{"formula": "GeSiO₄", "sg": "C222₁", "xc": "DFT-PBEsol", "total (electronic + ionic) dielectric constant": 4.8}
{"formula": "ZrNbC2", "sg": "P-3m1", "xc": "PET-OMat-S (machine-learned potential)", "remark": "without LO-TO splitting", "highest-frequency Γ mode without LO–TO splitting [cm-1]": 659}
{"formula": "TaMo3S2Se4Te2", "sg": "P3m1", "xc": "rev-vdW-DF2", "formation energy from the elements [eV per atom]": -0.62}
{"formula": "TaN", "sg": "P63/mmc", "xc": "DFT (LDA)", "density of states within about 0.2 eV of the Fermi energy [states/eV per atom]": 0.184}
{"formula": "MnCr₆Al₆", "sg": "Immm", "xc": "SCAN", "remark": "doubtful", "electron spin polarization in an energy window around EF [%]": 2.36}
{"formula": "ScAuSn", "sg": "Pnma", "xc": "DFT-PBEsol", "K0 [GPa]": 97}
{"formula": "PuPd", "sg": "Pnma", "xc": "rVV10", "formation energy from the elements [eV per atom]": -0.60}
{"formula": "MgMnSe₂", "sg": "P4̄m2", "case": "6 GPa", "xc": "LMBJ", "largest on-site spin moment [Bohr magnetons]": 4.197}
{"formula": "MgSrCaFeO6", "sg": "F-43m", "xc": "DFT-r2SCAN", "calculated density [g/cm³]": 4.026, "average distance from each atom to its closest neighbor [Å]": 2.043, "cell parameter a [Å]": 7.944, "average Mg-site bond length (12 nearest neighbors) [Å]": 2.814}
{"formula": "CuAs₂O₆", "sg": "P1̄", "case": "-0.8% uniaxial deformation along [010]", "xc": "HSE06+D3", "first-shell Cu bond distance (max.) [Å]": 1.998, "average transverse strain [%]": 0.243}
{"formula": "MgBeSe₂", "sg": "P3m1", "xc": "DFT-PBEsol", "formation energy from the elements [eV per atom]": -0.91}
{"formula": "Ta2NbW2Mo4", "sg": "C2/m", "xc": "MS0", "density of states within about 0.2 eV of the Fermi energy [states/eV per atom]": 0.428}
{"formula": "SnPTe3", "sg": "P-1", "xc": "PET-OMAD-S (machine-learned potential)", "transverse acoustic velocity vT in polycrystalline form [km/s]": 1.366, "Debye temperature from elastic constants [K]": 147.5}
{"formula": "Y2HfO5", "sg": "Cmcm", "case": "+1.2% biaxial strain in the (001) plane", "xc": "DFT-r2SCAN", "cell parameter a [Å]": 4.134, "lattice constant b [Å]": 11.31, "unit-cell parameter c [Å]": 10.72, "calculated density [g/cm³]": 5.779, "average distance from each atom to its closest neighbor [Å]": 2.117, "shortest bond length from Hf to its first coordination sphere [Å]": 2.015}
{"formula": "K₂MnFCl₄", "sg": "P4/mmm", "xc": "SevenNet-0 (machine-learned potential)", "remark": "without LO-TO splitting", "highest-frequency Γ mode without LO–TO splitting [cm-1]": 367}
{"formula": "Ba₂GeF₈", "sg": "C2/m", "xc": "DFT-r2SCAN", "volume per atom [Å³/atom]": 17.2}
{"formula": "UAsTe", "sg": "P4/nmm", "xc": "DFT-HSE06", "remark": "doubtful: the cells may be in different spin or electronic states, so their differences needn't come from the stated change", "density of states within about 0.2 eV of the Fermi energy [states/eV per atom]": 0.406, "electron spin polarization in an energy window around EF [%]": 62.97, "largest on-site spin moment [Bohr magnetons]": 2.539, "lab value": "UAsTe (I4/mmm): ordered moment 1.59 μB (for U, 4.2 K, neutron powder diffraction)"}
{"formula": "Ag2InAsS4", "sg": "Ama2", "xc": "mBEEF", "effective mass of electrons [m_0]": 0.77}
{"formula": "FePt", "sg": "R3̄m", "xc": "DFT (LDA)", "magnetic moment per atom [μB per atom]": 1.57, "lab value": "FePt (L1_0, P4/mmm): saturation moment per atom 1.7 μB (approximate value, magnetometry)"}
{"formula": "NaTiPO₅", "sg": "C2/c", "xc": "DFT-r2SCAN", "volume per atom [Å³/atom]": 11.2}
{"formula": "C₁₂H₈O₂S", "sg": "C2/c", "case": "1 GPa", "xc": "rVV10", "hole effective mass mh* harmonically averaged over directions [m_0]": 2.567}
{"formula": "PbZnTe2", "sg": "R3m", "case": "+2% biaxial strain in the (0001) plane, other dimensions held", "xc": "SG4", "hole effective mass mh* harmonically averaged over directions [m_0]": 0.448}
{"formula": "La₂SnBr₂", "sg": "R3̄m", "xc": "PBEsol+D3", "remark": "doubtful: the gap is so narrow that the bands may be crossed or inverted", "calculated lowest direct band-gap energy E_dir [eV]": 0.287}
{"formula": "SrSnO₃", "sg": "P4/mbm", "case": "lattice fixed to that of CaSnO₃", "xc": "DFT-HSE06", "lowest photon energy hν with α ≥ 10 μm⁻¹ [eV]": 5.410, "589 nm reflectivity [%]": 9.606, "refractive index n (λ = 589 nm)": 1.898, "Im(ñ) at 589 nm": 0.000, "refractive index n (λ = 193 nm)": 2.154, "Im(ñ) at 193 nm": 0.237}
{"formula": "Sr₂TaZrO₆", "sg": "R3̄", "xc": "DFT-HSE06", "remark": "doubtful: it includes the strain energy of another functional's geometry", "formation energy from the elements [eV per atom]": -3.14}
{"formula": "Zr₁₀MnW", "sg": "P1̄", "xc": "DFT-PBEsol", "K0 [GPa]": 105}
{"formula": "Na₂LiCoH₆", "sg": "Fm3̄m", "xc": "r2SCAN+SOC", "effective mass of electrons [m_0]": 0.93}
{"formula": "ZnSiCl₆", "sg": "R3̄", "case": "lattice fixed to that of CdSiCl₆", "xc": "evGW0@r2SCAN", "calculated lowest direct band-gap energy E_dir [eV]": 4.572}
{"formula": "cubic SrVO₃", "sg": "Pm3̄m", "xc": "rSCAN", "density of states within about 0.2 eV of the Fermi energy [states/eV per atom]": 0.300, "electron spin polarization in an energy window around EF [%]": 83.22}
{"formula": "Mg₄CdSe₂Te₃", "sg": "R3m", "xc": "SG4", "effective mass of electrons [m_0]": 0.16}
{"formula": "TaWMoN₃", "sg": "R3", "case": "uniaxial [0001] strain of +1.5%, laterally clamped", "xc": "DFT-PBEsol", "density of states within about 0.4 eV of the Fermi energy [states/eV per atom]": 0.426, "E_strain [meV per atom]": 5.275, "uniaxial stress (+ tensile, − compressive) [GPa]": 11.80}
{"formula": "FeAuBi₄", "sg": "P2/m", "xc": "AM05+SOC", "magnetic moment per atom [μB per atom]": 0.24}